DFT results

ordered Ga0.5Al0.5P0.75Sb0.25 in #160 (under +4.5% shear between [0001] and [1-100]) was studied in DFT-HSE06, where its min. optical phonon freq. at Γ (imag. as negative) equals 51.41 cm⁻¹.

B20-type manganese monogermanide was studied in DFT-r2SCAN, where its min. optical phonon freq. at Γ (imag. as negative) equals 112.7 cm⁻¹.

Within DFT-PBEsol, NbW2 in #65 is found to have an intrinsic resistivity at 300 K of 3.9 μΩ cm.

Within HSE12, AlZn2Ca in #166 (keeping the CaCu2Al lattice) is found to have an electronic DOS in a window of about ±0.2 eV centered on the Fermi energy of 0.320 states/eV per atom and an average v_F of 8.798 10⁵ m/s.

Within DFT-PBEsol, W2Rh3Zn in P4/mmm is found to have a K_0 of 266 GPa.

Within DFT-PBEsol, Ni2CaSi2N in #139 is found to have a min. optical phonon freq. at Γ (imag. as negative) of 139.7 cm⁻¹.

CuHg2GaSe3S in P1 was studied in DFT-r2SCAN, where its V/N equals 24.5 Å³ per atom.

VTiS2Te2 in #187 was studied in SCAN, where its total magnetic moment per atom equals 0.21 μB/atom.

CaAuAg3 in I4mm was studied in DFT-HSE06, where its formation energy per atom equals -0.23 eV atom⁻¹.

Within DFT (LDA), CaK2H3F in #71 (-1% isotropic strain within the (001) plane) is found to have a V/N of 17.2 Å³ per atom.

AuTiB in #63 was studied in DFT-HSE06, where its electronic DOS in a window of about ±0.2 eV centered on the Fermi energy equals 0.266 states/eV per atom.

Within DFT-HSE06, Ga6AgBa in #123 is found to have a formation energy per atom of -0.31 eV atom⁻¹.

BaNa2 in #194 was studied in DFT-PBEsol, where its electronic DOS in a window of about ±0.4 eV centered on the Fermi energy equals 0.822 states/eV per atom, its G_H equals 6.03 GPa, its Young's modulus (Voigt–Reuss–Hill average) equals 14.81 GPa, its elastic stiffness c11 equals 17.56 GPa, its elastic stiffness c12 equals 5.94 GPa and its elastic stiffness c13 equals 4.21 GPa.

Within SevenNet-l3i5 (machine-learned potential), ordered AlP0.25As0.25Sb0.5 in #115 (remark: without LO-TO splitting) is found to have a highest optical phonon frequency at Γ of 368 cm⁻¹.

Within DFT-r2SCAN, ordered In0.4Ga0.4Al0.2Sb in #160 is found to have a lattice parameter a of 4.463 Å, a c-axis lattice parameter of 54.77 Å, a ρ of 5.299 g/cm³ and a nearest-neighbor distance averaged over all atoms of 2.695 Å.

LaFrO2 in #194 (keeping the FrYO2 lattice) was studied in DFT-HSE06, where its calculated E_g^dir equals 4.071 eV.

ScZn2 in Imma (on the lattice of TmZn2) was studied in OFR2, where its electronic DOS in a window of about ±0.4 eV centered on the Fermi energy equals 0.690 states/eV per atom.

Within DFT-r2SCAN, Ga2CoNb in #123 (-3% strain along [100], no Poisson relaxation) (remark: without LO-TO splitting) is found to have a highest optical phonon frequency at Γ of 267 cm⁻¹.

Within MACE-MPA-0 (machine-learned potential), In2Ga3As4Sb in Cm is found to have a formation energy per atom of -0.25 eV atom⁻¹.

Within DFT-r2SCAN, WC-type niobium nitride (P = 5 GPa) is found to have an electronic DOS in a window of about ±0.2 eV centered on the Fermi energy of 0.090 states/eV per atom, a G_H of 235.8 GPa, a Young's modulus (Voigt–Reuss–Hill average) of 578.6 GPa, an elastic stiffness c11 of 631.2 GPa, an elastic stiffness c12 of 232.8 GPa and an elastic stiffness c13 of 154.3 GPa. When NbN (hexagonal epsilon-NbN, P63/mmc) at ambient pressure is measured, the shear modulus is 200.5 GPa (ceramic, 300 K, ultrasonic interferometry). When NbN (ε, hexagonal, P63/mmc) at ambient pressure is measured, the Young's modulus is 480 GPa.

Within PET-MAD-S 1.6 (machine-learned potential), AgYF4 in #123 is found to have a min. optical phonon freq. at Γ (imag. as negative) of 97.71 cm⁻¹.

Within revTPSS, ordered InTe0.5S2.5 in #1 is found to have a m_e* of 1.10 mₑ.

Within vdW-DF-C09, ZnAuY2Si2 in #187 is found to have an electronic DOS in a window of about ±0.2 eV centered on the Fermi energy of 0.634 states/eV per atom.

ordered Cd0.75Zn0.25Te in #160 was studied in PBE0+SOC, where its calculated bandgap energy equals 1.84 eV.